Calculated properties

We ran GGA-PBEsol on the (100) surface of Li3Cl2I (I4/mmm) (11.6 Å film) and found that its conduction band minimum below the vacuum level is 1.9 eV.
We ran SevenNet-0 (machine-learned potential) on N substituting for C in Pb2CSe2 (I-4m2) (1 in 5) (remark: doubtful: it includes the strain energy of another functional's geometry) and found that its substitution energy E$_{sub}$ is -1.9 eV.
We ran PET-OMAD-S+D3(BJ) (machine-learned potential) on an atomically thin sheet of 1T-hafnium disulfide (1 layer) and found that its heat of formation is -1.6 eV/atom.
When a neutral Sr vacancy in Sr$_2$CrVO$_6$ (Fm-3m) (40-atom cell, from the pure elements) is calculated with GGA-PBE (remark: doubtful), the E$_{form}$ is 5.7 eV.
When Sr$_2$TiSnO$_6$ (P4/mmm) is calculated with LDA (remark: doubtful: it includes the strain energy of another functional's geometry), the heat of formation is -3.1 eV/atom.
When the (100) Si$_3$CGe$_2$ surface (Imm2) (3.6 Å film) is calculated with GGA-PBE, the ionization potential is 5.0 eV.
In experiments on undoped Sn3N4 (Fd-3m), the band gap is 1.6 eV (powder, soft X-ray absorption and emission spectroscopy). We ran SCAN on B replacing Sn in β-tin nitride (1 in 12) (remark: doubtful) and found that its computed widest band gap in the vicinity of the Fermi level is 0.708 eV.
We ran GGA-PBEsol on MnFe$_3$Co$_4$P$_4$ (Pm) and found that its atomic volume is 11 Å³/atom.
When a (11-20) film of NbN (about 8 Å thick, with Zr for the outermost Nb) is calculated with GGA-PBE, the computed band gap E$_g$ is 0.0 eV.
We ran GGA-PBEsol on Ba$_3$SnRu$_2$O$_9$ (P-3m1) and found that its DOS within ~0.4 eV of E$_F$ is 0.361 states/eV per atom, its spin polarization around the Fermi energy is -2.52 % and its formation energy referenced to the Pm-3m phases of BaSnO$_3$ and BaRuO$_3$ is 24.11 meV/atom.
We ran GGA-PBE on a neutral O vacancy (4-fold site) in InAl3O6 (R3) (40-atom cell) and found that its mean outward displacement of first-shell atoms from the defect site is -0.050 angstrom and its largest displacement of a host atom is 0.540 angstrom.
We ran GGA-PBEsol on In$_4$Ga$_2$P$_3$Sb$_3$ (C2) (remark: doubtful: the gap is so narrow that the bands may be crossed or inverted) and found that its computed band gap E$_g$ is 0.1 eV.